Simulation summary

Compound	Symmetry	experiment	Functional	Volume [Å³ per atom]
PbAlO(BO3)	Pbcn	volume 11.74 Å³/atom (diffraction)	r²SCAN	11.8
Ba3Zn4Si4	Immm	-	r²SCAN	23.9
ErSc2In3Se6	C2/m	-	r²SCAN+rVV10	25.8
La2Pt3Au4	Fmmm	-	r²SCAN	20.1
HgFe2Br8	C2/m	-	r²SCAN+U+rVV10	31.3
Na2TlAg3Cl6	C2/m	-	r²SCAN+rVV10	22.9
Li2PbF6	P-31m	-	r²SCAN	11.2
Sr2PdIn3	P63/mmc	-	r²SCAN	26.1
C14H15N3OS	P21	-	r²SCAN+rVV10	9.1
KAgBr6	P-1	-	r²SCAN+rVV10	33.3
Fr3Rb2AuSb2	R-3m	-	r²SCAN+rVV10	43.1
Rb3YPu2Te6	C2/m	-	r²SCAN+rVV10	38.0